DFT results

Within HSE03, orthorhombic ordered PbS$_{0.25}$Se$_{0.75}$ [No. 74] is found to have a theoretical energy gap of 0.55 eV.
monoclinic Ag$_3$LiCl$_4$ [No. 12] (+3% biaxial strain in the (001) plane, other dimensions held) was studied in HSE06@PBE, where its theoretical energy gap equals 2.88 eV.
trigonal GaIn$_2$N$_3$ [No. 156] (-4.5% biaxial strain in the (0001) plane, other dimensions held) was studied in r²SCAN, where its theoretical energy gap equals 0.41 eV.
Li2WO4 [Fd-3m] (+1.2% biaxial strain in the (001) plane) was studied in GLLB-SC, where its theoretical energy gap equals 7.13 eV. Measurements on unstrained Li2WO4 (R-3) find an optical gap of 3.5 eV (indirect-transition Tauc fit, Kubelka-Munk Tauc plot).
Within HSE06@PBE, monoclinic hafnium(IV) oxide [No. 14] (+1.2% biaxial strain in the (001) plane) is found to have a theoretical energy gap of 5.87 eV. Experimentally, unstrained HfO2 (monoclinic, P21/c) has a band gap of 6.0 eV (approximate).
Within PBEsol, hexagonal Mo$_3$NbN$_4$ [No. 187] (P-6m2 order with 6% unlike pairs) is found to have a theoretical energy gap of 0.00 eV.
tetragonal ScMgS$_2$I [No. 119] (on the lattice of MgScSe2I) was studied in GW (G0W0@PBE), where its theoretical energy gap equals 3.36 eV.
Within r²SCAN, orthorhombic Nb$_2$TaC$_3$ [No. 71] (+4.5% shear strain between [010] and [100]) is found to have a theoretical energy gap of 0.00 eV.
Within GW (G0W0@LDA), trigonal ordered In$_{0.5}$Ga$_{0.5}$N [No. 156] (at 9 GPa) is found to have a theoretical energy gap of 1.26 eV. When In0.5Ga0.5N (alloy, wurtzite, P63mc) is measured, the band gap is 1.75 eV (film, 295 K, optical absorption).
rhombohedral gallium monosulfide (GaS) [No. 160] was studied in PBE0@PBE, where its theoretical energy gap equals 2.86 eV. Measurements on GaS (3-layer polytype, R3m) find a band gap of 2.53 eV (nanostructure, optical).
Within PBE, cubic K2SnBr6 [Fm-3m] is found to have a theoretical energy gap of 0.96 eV.
Within PBEsol, Pd8Pb3Si [P-6m2] (at 4 GPa) is found to have a theoretical energy gap of 0.00 eV.
cubic dicopper selenide (Cu$_2$Se) [No. 224] (at 3 GPa) was studied in HSE06, where its theoretical energy gap equals 2.83 eV. As measured, Cu2Se (phase not stated) at ambient pressure has a band gap of 1.4 eV.
Within RPBE, anti-K2NiF4-type Ba$_4$Sb$_2$O is found to have a theoretical energy gap of 1.21 eV.
monoclinic ordered PbZr$_{0.6}$Ti$_{0.4}$O$_3$ [No. 8] (+2% uniaxial strain along [100]) was studied in PBE0, where its theoretical energy gap equals 4.38 eV.
Within PBEsol, hollandite Ir$_4$KO$_8$ [No. 87] (-3% biaxial strain in the (001) plane) is found to have a theoretical energy gap of 0.00 eV.